Calculated properties

According to WC, ZrTi₂Si₆ (#21) has a volume of 14.8 Å³/atom. At the PBEsol level, Cs₂CaI₄ (#139) (-0.8% (001) biaxial strain) shows a volume of 48.6 Å³/atom. At the PBEsol level, EuCa₂Zn₂ (#65) shows a volume of 28.5 Å³/atom. At the r2SCAN+rVV10 level, ordered MgBr₀.₅I₁.₅ (#6) (-3% [010] uniaxial strain) shows a volume of 32.0 Å³/atom. At the SevenNet-l3i5 (machine-learned potential) level, MoPd₂ (#63) shows a volume of 15.2 Å³/atom. At the r2SCAN level, Sr₃Si₅ (#189) shows a volume of 25.5 Å³/atom. According to r2SCAN+D3(BJ), Sc₃GaO (#194) has a volume of 16.3 Å³/atom. At the r2SCAN+SOC level, NbMo₄Pt₂Ru (#115) shows a volume of 15.6 Å³/atom. According to MS-B86bl, Zr₄AuInN₂ (#187) has a volume of 17.0 Å³/atom. At the HSE06 level, KLaTi₂O₆ (#44) shows a volume of 11.8 Å³/atom. According to LDA, Ni₂AuSi (#123) has a volume of 12.1 Å³/atom. At the r2SCAN+rVV10 level, Hf₂ZrSnSe₆S₂ (#5) shows a volume of 25.1 Å³/atom. At the HSE06 level, Ni5PtCu4Ga2 (C2/m) (remark: doubtful: it relaxed to a cell whose proportions differ from the given one's by over 8%) shows a volume of 11.9 Å³/atom. According to HSE06, LiCdSb (#216) has a volume of 24.8 Å³/atom. At the PBEsol+U level, CuAgB₂S₄ (#82) (-1.2% (100) biaxial strain) shows a volume of 14.6 Å³/atom. According to HSE06+D3, H₅NBr₂ (#44) has a volume of 16.2 Å³/atom. At the HSE06 level, LaNiMnGe2 (F222) (remark: doubtful) shows a volume of 18.6 Å³/atom. At the PBEsol level, rutile HfO₂ (-1% (001) biaxial strain) shows a volume of 12.2 Å³/atom. As measured, unstrained HfO2 (P21/c) has a volume of 11.53 Å³/atom (diffraction). According to r2SCAN, CuAg₂VTe₄ (#111) has a volume of 30.2 Å³/atom. According to r2SCAN, CaGeAs₂ (#122) has a volume of 25.7 Å³/atom. At the PET-OMat-S (machine-learned potential) level, Ga3AlAs4 (P-4m2) shows a volume of 23.7 Å³/atom. At the PBEsol level, ordered ZnSe₀.₈Te₀.₂ (#119) (+1% (100) biaxial strain) shows a volume of 23.7 Å³/atom. At the MS0 level, RbSrCO₃F (#187) (-1% (101̄0) biaxial strain) shows a volume of 16.7 Å³/atom. In the lab, unstrained RbSrCO3F (P-6m2) shows a volume of 16.65 Å³/atom (293 K, diffraction). According to r2SCAN, CsYO₂ (#194) has a volume of 18.5 Å³/atom.